WC run on TiSnSr2O6 (Fm-3m, cubic) (remark: doubtful) finished: hole effective mass (harmonic mean over directions) = 1.117 m0
PBEsol+D3(BJ) run on AlInGa2O6 (R3) finished: hole effective mass (harmonic mean over directions) = 1.600 m0
LDA run on ordered BaI1.25Cl0.75 (Pm, monoclinic) finished: hole effective mass (harmonic mean over directions) = 0.923 m0, Voigt–Reuss–Hill shear modulus = 12.57 GPa, VRH Young's modulus = 33.15 GPa, maximum phonon frequency at Γ (simulation cell) = 191.7 1/cm, VRH Poisson's ratio = 0.319, polycrystalline longitudinal sound velocity = 3.033 km s⁻¹
GGA-PBEsol run on NbTaY2O8 (C2, monoclinic) finished: hole effective mass (harmonic mean over directions) = 1.808 m0, energy relative to the composition-weighted average of YNbO4 and YTaO4 in their C2/c forms = 0.469 meV per atom
LDA run on Cd2Al3GaSe8 (C2) finished: hole effective mass (harmonic mean over directions) = 0.391 m0
rVV10 run on BiSnSbTe4 (R3m, rhombohedral), 2D sheet, layer count 1 finished: hole effective mass (harmonic mean over directions) = 0.190 m0
optB88-vdW run on Bi2Sb2S3Te3 (C2/m, monoclinic), 2D sheet, layer count 1 finished: hole effective mass (harmonic mean over directions) = 0.960 m0
r²SCAN+D3(BJ) run on ZnPS3 (C2/m, monoclinic), 2D sheet, thickness of 2 layers finished: hole effective mass (harmonic mean over directions) = 0.489 m0
revPBE run on ZrHfGe2O8 (I-4, tetragonal) (remark: doubtful) finished: hole effective mass (harmonic mean over directions) = 1.540 m0
GGA-PBEsol run on Cu2GaBSe4 (I-4) finished: hole effective mass (harmonic mean over directions) = 0.338 m0, Voigt–Reuss–Hill shear modulus = 37.88 GPa, VRH Young's modulus = 98.83 GPa, elastic modulus C11 = 117.8 GPa, elastic modulus C12 = 66.06 GPa
rev-vdW-DF2 run on Se5S4 (P1, triclinic) (remark: doubtful) finished: hole effective mass (harmonic mean over directions) = 0.387 m0
GGA-PBE run on Ca3AsPO8 (R3m, rhombohedral) (remark: doubtful) finished: hole effective mass (harmonic mean over directions) = 1.901 m0
PBE+D3(BJ) run on GaInS3 (R3c, rhombohedral) finished: hole effective mass (harmonic mean over directions) = 0.636 m0
optB88-vdW run on InGaSe2 (P63mc) finished: hole effective mass (harmonic mean over directions) = 0.113 m0
PBE+D3(BJ) run on InAl3Sr2S8 (Pm, monoclinic) (remark: doubtful) finished: hole effective mass (harmonic mean over directions) = 0.958 m0
PBE+D3(BJ) run on W3S4Se2 (Cm, monoclinic), 2D sheet, thickness of 2 layers finished: hole effective mass (harmonic mean over directions) = 0.971 m0
LDA run on SnGe4Se2Te3 (Cm, monoclinic) (remark: doubtful: the gap is so narrow that the bands may be inverted) finished: hole effective mass (harmonic mean over directions) = 0.111 m0
PBE+D3(BJ) run on ordered W0.5Mo0.5S2 (Cm, monoclinic), 2D sheet, thickness of 2 layers finished: hole effective mass (harmonic mean over directions) = 0.950 m0
GGA-PBE run on ZrHfSiGeO8 (I-4, tetragonal) (remark: doubtful) finished: hole effective mass (harmonic mean over directions) = 1.494 m0
GGA-PBEsol run on NbTaP2O10 (P4mm, tetragonal) finished: hole effective mass (harmonic mean over directions) = 1.888 m0, Voigt–Reuss–Hill shear modulus = 67.30 GPa, VRH Young's modulus = 172.3 GPa, maximum phonon frequency at Γ (simulation cell) = 1151 1/cm, energy relative to the composition-weighted average of TaPO5 and NbPO5 in their P4/nmm forms = 0.604 meV per atom, VRH Poisson's ratio = 0.280
revPBE+D3(BJ) run on Ag4Li4S3O (Imm2, orthorhombic) finished: hole effective mass (harmonic mean over directions) = 1.265 m0
r²SCAN+D3(BJ) run on GeCrTe3 (R-3, rhombohedral) finished: hole effective mass (harmonic mean over directions) = 0.413 m0, largest on-site spin moment = 3.316 μB [expt.: ordered moment 3 μB (layered van der Waals crystal, ferromagnetic, single crystal, for Cr, 10 K, magnetization)]
r²SCAN run on Ga2Mg4Ag2Se7S (Pm, monoclinic) finished: hole effective mass (harmonic mean over directions) = 0.681 m0, energy relative to the composition-weighted average of AgMg2GaS4 and AgMg2GaSe4 in their Pmn21 forms = 0.894 meV per atom
GGA-PBE run on K2HN (R3m, rhombohedral) (remark: doubtful) finished: hole effective mass (harmonic mean over directions) = 3.301 m0
PBE+D3(BJ) run on CdLi2Na4Cl8 (I4/mmm, tetragonal) (remark: doubtful) finished: hole effective mass (harmonic mean over directions) = 2.101 m0
GGA-PBEsol run on VInC2 (R3m, rhombohedral) finished: hole effective mass (harmonic mean over directions) = 0.800 m0, Voigt–Reuss–Hill shear modulus = 46.75 GPa, VRH Young's modulus = 126.9 GPa, elastic modulus C11 = 231.8 GPa, elastic modulus C12 = 129.2 GPa
LDA run on Ga2ScPO7 (Cm, monoclinic) (remark: doubtful) finished: hole effective mass (harmonic mean over directions) = 5.046 m0
GGA-PBEsol run on YLuO3 (Cm, monoclinic) (remark: doubtful) finished: hole effective mass (harmonic mean over directions) = 2.547 m0
r²SCAN+D3(BJ) run on ordered GaTe0.5Se0.5 (P-3m1, trigonal), 2D sheet, thickness of 2 layers finished: hole effective mass (harmonic mean over directions) = 1.158 m0
LAK run on Hf2GeSiO8 (I-4) (remark: doubtful) finished: hole effective mass (harmonic mean over directions) = 1.553 m0
r²SCAN run on Mo2SSe2Te (P21/m, monoclinic), 2D sheet, thickness of 2 layers finished: hole effective mass (harmonic mean over directions) = 1.827 m0
GGA-PBEsol run on TiHfSr2O6 (I4/m, tetragonal) (remark: doubtful) finished: hole effective mass (harmonic mean over directions) = 1.912 m0